Calculated properties

formula & space group & system & experiment & method & remark & result \\
\hline
omega-phase niobium & - & - & - & PET-OMat-S (machine-learned potential) & without LO-TO splitting & highest zone-center phonon 187 cm⁻¹ \\
MgZn3Cd2O6 & No. 8 & biaxially strained by +1% in the (100) plane & - & PBE & - & lattice constant a 12.36 Å; lattice constant b 3.430 Å; lattice constant c 8.111 Å; density 5.399 g/cm³; mean distance to the nearest neighbour 2.039 Å; shortest distance from Cd to its first shell of neighbours 2.202 Å \\
Co4Pt2TiNiAl8 & Imm2 & +1% biaxial strain in the (001) plane & - & PET-MAD-S 1.6 (machine-learned potential) & - & volume 13.0 Å³ per atom \\
NiCoC2O6 & No. 148 & - & - & PET-OMat-S (machine-learned potential) & without LO-TO splitting & highest zone-center phonon 1392 cm⁻¹ \\
HfCoIrSi2 & No. 67 & - & - & r²SCAN & - & formation energy -0.81 eV per atom \\
Pb3S2Se & No. 139 & biaxially strained by +0.5% in the (001) plane & - & PBE & - & calculated smallest direct gap 0.288 eV \\
Ba2LaCu3O7 & Pmmm & - & - & optB88-vdW & doubtful & density of states within about 0.4 eV of the Fermi level 0.387 states/eV per atom \\
SnSi3Ge4 & No. 38 & biaxially strained by -2% in the (010) plane & - & GFN1-xTB (tight binding) & - & calculated band gap 0.00 eV \\
CuAlO2 (copper aluminum oxide) & No. 36 & under 2.5 GPa & CuAlO2 (R-3m) at ambient pressure: volume = 10.04 Å³/atom (diffraction) & PBE & - & volume 10.9 Å³ per atom \\
ZnHgSeTe & No. 156 & - & - & PET-MAD-S 1.6 (machine-learned potential) & - & formation energy -0.45 eV per atom \\
FeCo3Pd2 & P3m1 & - & - & PBEsol & - & largest spin moment on one atom 2.834 μB \\
CaCl2 & - & sheet, +1.2% biaxial strain in its plane & - & HSE06 & - & calculated smallest direct gap 7.415 eV \\
Hf2Pd & No. 139 & - & - & LDA & - & calculated band gap 0.00 eV \\
Cd5S3Se2 & No. 160 & under biaxial strain of +2% in the (0001) plane, other dimensions fixed & - & optB86b-vdW & - & calculated band gap 0.55 eV \\
Fe2STe & - & 2D sheet, uniaxially strained in-plane by +1.2%, normal to a shortest lattice vector & - & BLYP & doubtful & energy relative to the unstrained cell 11.58 meV/atom; uniaxial stress, positive in tension 2.004 N/m \\
MoCo2B4 & No. 71 & under biaxial strain of +3% in the (010) plane, other dimensions fixed & - & AM05 & - & density of states within about 0.2 eV of the Fermi level 0.286 states/eV per atom; energy relative to the unstrained cell 33.14 meV/atom; mean in-plane stress, positive in tension 20.87 GPa \\
LiBGeO4 & No. 82 & biaxially strained by -1.2% in the (001) plane & - & PBE & - & calculated smallest direct gap 5.176 eV \\
GeSiO4 & P21/c & -1.2% biaxial strain in the (010) plane & - & PBE & - & electron effective mass 0.36 electron masses \\
SrAgSCl & No. 129 & - & - & SevenNet-0 (machine-learned potential) & - & lowest optical phonon at the zone centre (negative if imaginary) 25.27 cm⁻¹ \\
B2 TiCu & No. 221 & - & TiCu (P4/mmm): volume = 14.08 Å³/atom (diffraction) & LDA & - & volume 13.5 Å³ per atom \\
NaCl-type scandium bismuthide & - & - & - & MACE-MPA-0 (machine-learned potential) & without LO-TO splitting & highest zone-center phonon 176 cm⁻¹ \\
HfNb3 & No. 123 & - & - & PET-OMat-S (machine-learned potential) & without LO-TO splitting & highest zone-center phonon 185 cm⁻¹ \\
LaY & No. 160 & under biaxial strain of -1.5% in the (0001) plane, other dimensions fixed & unstrained LaY (phase not stated): band gap = 0 eV (a metal, no gap) & PBEsol & - & calculated band gap 0.00 eV \\
Cu2CoO3 & No. 11 & - & - & PBE+U & - & lattice constant a 3.290 Å; lattice constant b 9.655 Å; lattice constant c 3.993 Å; β of the conventional cell 90.30 ° \\